Simulation summary

| crystal | space group | case | experiment | theory | result |
|---|---|---|---|---|---|
| LiLa2ReO6 | P2_1/c | - | - | DFT (PBE) | heat of formation -2.6 eV atom⁻¹ |
| BiMnO3 | C2/c | - | BiMnO3 (perovskite): density 8.43 g/cm³ (from unit-cell volume) | r2SCAN+U+rVV10 | density 8.44 g/cm³; energy relative to the most stable decomposition products -7 meV per atom |
| Y4CI5 | C2/m | - | - | r2SCAN+D4 | V/N 31 Å³ per atom |
| thortveitite-type Co2As2O7 | - | - | - | DFT (r2SCAN) | heat of formation -1.3 eV atom⁻¹ |
| VTe2 | R3m | - | - | DFT (r2SCAN) | density 6.18 g/cm³; energy relative to the most stable decomposition products 130 meV per atom; cohesive energy 3.48 eV atom⁻¹ |
| Rb2CoPdF6 | P4/mmm | - | - | r2SCAN linear response, Monte Carlo | Néel temperature from linear-response theory 447 K |
| LiCaP | Pnma | - | - | r2SCANh | calculated E_gap 2.2 eV |
| Ni4RhTe4 | Fm-3m | - | - | DFT (PBEsol) | density 7.85 g/cm³; density of states at the Fermi level 1.20 per eV per atom |
| matlockite-type PbBrF | - | - | - | hybrid DFT (HSE06) | calculated minimum direct energy gap 3.59 eV; density 7.32 g/cm³; energy relative to the most stable decomposition products -18 meV per atom |
| Ce3GeC | Pm-3m | - | - | DFT (r2SCAN) | maximum on-site magnetic moment 0.68 μB; spontaneous magnetization 0.25 T; Fermi-level spin polarization magnitude 1 %; energy change from FM to the most stable non-FM ordering 28 meV per magnetic atom |
| BaCdO2 | P6_3/mmc | - | BaCdO2 (Pnma): volume 16.86 Å³/atom (diffraction) | DFT (r2SCAN) | V/N 23 Å³ per atom |
| MAX-phase Mo2GaC | - | compare: mixture | - | DFT (PBEsol) | V_0 (PBEsol) 13.01 Å³ per atom; E_f (PBEsol) -0.188 eV atom⁻¹ |
| V2FeB6 | P6/mmm | - | - | DFT (PBE) | maximum on-site magnetic moment 1.05 μB; spontaneous magnetization 0.00 T; Fermi-level spin polarization magnitude 0.0 %; energy change from FM to the most stable non-FM ordering -3 meV per magnetic atom |
| LiMgAlF6 | P-31c | - | - | hybrid DFT (HSE06) | calculated E_gap 10.3 eV |
| SrFe2Se4 | I4/m | - | - | r2SCAN linear response, Monte Carlo | Néel temperature from linear-response theory 542 K |
| gamma-MnO2 | C2/m | compare: elements | MnO2 (β, P42/mnm): band gap 0.26 eV | RPBE | RPBE band gap 0.21 eV |
| Rb6CdO4 | P63mc | - | - | DFT (r2SCAN) | magnetic moment 0.0 μ_B/atom |
| tetragonal CsN3 | - | - | - | hybrid DFT (HSE06) | V/N 23 Å³ per atom |
| CsGdO2 | P6_3/mmc | - | - | DFT (r2SCAN) | density 7.01 g/cm³; energy relative to the most stable decomposition products -50 meV per atom; cohesive energy 5.41 eV atom⁻¹ |
| Sr2CuTaO6 | I4/m | - | - | DFT (r2SCAN) | density 6.87 g/cm³; energy relative to the most stable decomposition products 60 meV per atom; cohesive energy 5.85 eV atom⁻¹ |
| K2CoVO4(OH) | P2_1 | - | - | r2SCAN+U | magnetic moment 0.0 μ_B/atom |
| GdBO3 | Pnma | - | - | DFT (PBE) | heat of formation -3.0 eV atom⁻¹ |
| Cu3HgF8 | C2/m | - | - | DFT (r2SCAN) | maximum on-site magnetic moment 0.76 μB; spontaneous magnetization 0.00 T; energy change from FM to the most stable non-FM ordering -41 meV per magnetic atom |
| Pa2VO6 | C2/m | metal: Li, role: anode | - | DFT (r2SCAN) | average potential for lithium uptake down to 0.05 V 0.35 V; capacity for lithium uptake on discharge to 0.05 V 528 mAh/g; volume expansion on discharge to 0.05 V vs. Li metal 84 % |
| Na2Cu(SO4)2·2H2O | P21/c | - | - | DFT (r2SCAN) | calculated E_gap 1.7 eV |
| Cs2TlRuF6 | Fm-3m | - | - | DFT (r2SCAN) | incompressibility 41 GPa |
| Zn4N2IBr | Pmc2_1 | - | - | DFT (PBE) | heat of formation -0.3 eV atom⁻¹ |
| Rb2NaGaAs2 | Ibam | - | - | rev-vdW-DF2 | V/N 29 Å³ per atom |
| PbSiO3 | Pm-3m | - | - | hybrid DFT (HSE06) | calculated minimum direct energy gap 4.26 eV |
| RuOsVO6 | P42nm | - | - | DFT (r2SCAN) | magnetic moment 0.2 μ_B/atom |
| scheelite-type KOsO4 | - | - | - | r2SCAN+rVV10 | calculated minimum direct energy gap 0.65 eV |
| Li5Cd2Pb2 | P-3m1 | - | - | DFT (r2SCAN) | V/N 20 Å³ per atom |